Formula; Space group; System; Theory; Result; expt.
VMo2TaC4; R3m; -; PET-OMAD-S (machine-learned potential); minimum optical phonon frequency ω_min at the Γ point (imaginary modes negative) 98.98 1/cm; -
Ag8 Cs1 Y1; C2/m; -; PET-OMat-S (machine-learned potential); minimum optical phonon frequency ω_min at the Γ point (imaginary modes negative) 20.81 1/cm; -
SnPtS4; P-3m1; -; rVV10; minimum optical phonon frequency ω_min at the Γ point (imaginary modes negative) 30.56 1/cm; -
Ag1 Li5 O2 S1; P4/mmm; -; MACE-MPA-0 (machine-learned potential); minimum optical phonon frequency ω_min at the Γ point (imaginary modes negative) 108.5 1/cm; -
ordered In₀.₅Al₀.₅N; R3m; -; PET-OMat-S (machine-learned potential); minimum optical phonon frequency ω_min at the Γ point (imaginary modes negative) 143.6 1/cm; -
ordered NbAs₀.₅P₀.₅; Imm2; +1% strain along [100], no Poisson relaxation; DFT-PBE; minimum optical phonon frequency ω_min at the Γ point (imaginary modes negative) 152.1 1/cm; -
BaAg2ZrTe4; Cmm2; -; DFT-PBE; "minimum optical phonon frequency ω_min at the Γ point (imaginary modes negative) 23.26 1/cm; direction-averaged optical dielectric constant 7.641; long-wavelength index of refraction (isotropic average) 2.764"; -
Be4 Cd1 S5; R3m; -; PET-OMAD-S (machine-learned potential); minimum optical phonon frequency ω_min at the Γ point (imaginary modes negative) 51.16 1/cm; -
LiAgS; F-43m; -; MACE-MPA-0 (machine-learned potential); minimum optical phonon frequency ω_min at the Γ point (imaginary modes negative) 126.4 1/cm; -
In1 N3 Y2; P3̄m1; -; DFT-r2SCAN; "minimum optical phonon frequency ω_min at the Γ point (imaginary modes negative) 96.42 1/cm; direction-averaged optical dielectric constant 7.959"; -
zinc silicon nitride; R3m; -2.25% uniaxial deformation along [112̄0]; DFT-PBE; minimum optical phonon frequency ω_min at the Γ point (imaginary modes negative) 153.6 1/cm; -
YAlN2; P3m1; -; revPBE; minimum optical phonon frequency ω_min at the Γ point (imaginary modes negative) 170.1 1/cm; -
perovskite potassium trifluoromagnesate; Pm3̄m; +2% (001) biaxial strain; DFT-PBEsol; "minimum optical phonon frequency ω_min at the Γ point (imaginary modes negative) 130.0 1/cm; direction-averaged optical dielectric constant 2.102; long-wavelength index of refraction (isotropic average) 1.450; double refraction (n_e − n_o) -0.003"; "unstrained KMgF3 (Pm-3m): refractive index = 1.404 (powder, at 589 nm, grain immersion); unstrained KMgF3 (cubic perovskite, Pm-3m): electronic permittivity = 2.04"
Bi1 La1 O6 Sc2; P3̄m1; -; MACE-MPA-0 (machine-learned potential); minimum optical phonon frequency ω_min at the Γ point (imaginary modes negative) 37.79 1/cm; -
delafossite silver chromium dioxide; -; -; DFT-PBEsol; minimum optical phonon frequency ω_min at the Γ point (imaginary modes negative) -32.95 1/cm; -
ScInGa2O6; P-3m1; -1% biaxial strain in the (10-10) plane; DFT-PBEsol; "minimum optical phonon frequency ω_min at the Γ point (imaginary modes negative) 95.89 1/cm; direction-averaged optical dielectric constant 4.495; long-wavelength index of refraction (isotropic average) 2.120"; -
Ag3 Zn1; Cmmm; at the lattice parameters of AuAg₃; DFT-PBE; minimum optical phonon frequency ω_min at the Γ point (imaginary modes negative) 32.68 1/cm; -
As2 Pd1; I4/mmm; -; PBE+D3(BJ); minimum optical phonon frequency ω_min at the Γ point (imaginary modes negative) 23.57 1/cm; -
Ag1 B2 C2 Li1; P3̄m1; -; PET-OMat-S (machine-learned potential); minimum optical phonon frequency ω_min at the Γ point (imaginary modes negative) -71.77 1/cm; -
Ga1 In1 P1 Sb1; P3m1; -2.4% (0001) biaxial strain; DFT (LDA); minimum optical phonon frequency ω_min at the Γ point (imaginary modes negative) 40.82 1/cm; -
S1 Se5 Zn6; C2/m; -; PET-OMat-S (machine-learned potential); minimum optical phonon frequency ω_min at the Γ point (imaginary modes negative) -80.35 1/cm; -
ordered GaSe₀.₅S₀.₅; P6₃mc; -1% uniaxial deformation along [11̄00]; PBE+D3(BJ); minimum optical phonon frequency ω_min at the Γ point (imaginary modes negative) 21.50 1/cm; -
ordered Ge₀.₂₅Si₀.₇₅O₂; Cmmm; -0.5% (001) biaxial strain; DFT-PBEsol; "minimum optical phonon frequency ω_min at the Γ point (imaginary modes negative) 198.3 1/cm; direction-averaged optical dielectric constant 3.663; long-wavelength index of refraction (isotropic average) 1.914"; -
Mo1 Ru1; P4/mmm; -; PET-OMat-S (machine-learned potential); minimum optical phonon frequency ω_min at the Γ point (imaginary modes negative) 131.8 1/cm; -